DFT results

compound, space group, case, method, remark, result, experimental value
cubic SrTiO3, Pm-3m, +0.5% uniaxial strain along [111], rev-vdW-DF2, doubtful, softest optical mode frequency at q = 0 (negative if unstable) -131.4 1/cm, -
SiGe, Pmma, -2.4% uniaxial strain parallel to [001], HSE06, -, calculated band gap Eg 0.8 eV, "Si0.5Ge0.5 (alloy, amorphous): optical gap = 1.45 eV (film, hydrogenated a-Si,Ge:H, about 50 at.% Ge, glow discharge, Tauc plot)"
Te3O4, Pmmm, under 8 GPa pressure, PBEsol+D3(BJ), -, calculated minimum direct band gap 0.638 eV, -
GaEu3O, Pm-3m, -1.5% uniaxial strain parallel to [111], SevenNet-0 (machine-learned potential), -, energy difference ΔE with respect to the unstrained lattice 1.073 meV/atom; uniaxial tensile stress (negative in compression) -0.939 GPa, -
Ga9Eu2Sr3, R-3m, -, PBE+U, -, atomic volume 24 Å³ per atom, -
ZrZn2GeO6, R3, -, PBEsol, -, ΔEf -2.1 eV atom⁻¹, -
C40 CrSi2, -, +2% uniaxial strain parallel to [0001], PBEsol, -, average strain perpendicular to the loading direction -0.421 %, -
Au3Mg, Cmmm, -, AM05, -, calculated band gap Eg 0.0 eV, -
Fe2BaP2I2, Immm, ferromagnetically ordered, PBEsol, -, N(E) within ~0.4 eV of EF 0.560 states/eV per atom; spin polarization near the Fermi level -12.85 %; maximum local spin moment 1.209 μ_B, -
hcp Cu, -, -, revPBE, -, atomic volume 12 Å³ per atom, "Cu (Fm-3m): volume = 11.79 Å³/atom (293 K, diffraction)"
TiZrHfSiO8, I-4m2, +2% isotropic strain within the (110) plane, MACE-MPA-0 (machine-learned potential), -, atomic volume 12 Å³ per atom, -
berlinite (AlPO4), -, -, PBE+D3(BJ), -, calculated minimum direct band gap 5.881 eV, -
In2Ag3Au, P-6m2, +3.6% isotropic strain within the (0001) plane, MACE-MPA-0 (machine-learned potential), -, atomic volume 21 Å³ per atom, -
SbNbTe4, P-6m2, under 1 GPa pressure, PBE+D3(BJ), -, atomic volume 27 Å³ per atom, -
ZnO, -, -, PBEsol+D3, -, atomic volume 12 Å³ per atom, volume = 11.80 Å³/atom (diffraction)
cubic BiLi3, -, -, HSE06, -, calculated minimum direct band gap 1.699 eV, -
VLiK2S4, Fddd, +2% isotropic strain within the (001) plane, LDA, -, electron effective mass 1.42 m₀, -
ZnCdSe2, R3m, -, PET-OMAD-S+D3(BJ) (machine-learned potential), -, atomic volume 24 Å³ per atom, -
HgAg2, P63/mmc, -, PBE, -, ΔEf 0.1 eV atom⁻¹, -
Pb2HfTiO6, P4/mmm, -, PBE0, -, calculated band gap Eg 3.5 eV, -
KLaSn2O6, P4/mmm, -, PBE, -, unit-cell edge length a 4.098 Å; c 8.267 Å; volumetric mass density 6.118 g/cm3; mean NN distance 2.211 Å; smallest first-neighbour distance of tin 2.036 Å; maximum distance from Sn to its first-shell neighbors 2.098 Å, -
SnCdCu2O4, P-3m1, under 4 GPa pressure, PBEsol, -, atomic volume 14 Å³ per atom, -
NaLaTi2O6, P4/mmm, -1% biaxial strain in the (110) plane, PET-OMat-S+D3(BJ) (machine-learned potential), -, energy difference ΔE with respect to the unstrained lattice 2.605 meV/atom; average in-plane stress (tensile positive) -3.617 GPa, -
LuMn2BSi, Cmcm, -, PBE, -, unit-cell edge length a 3.827 Å; b-axis lattice constant 10.39 Å; c 6.904 Å, -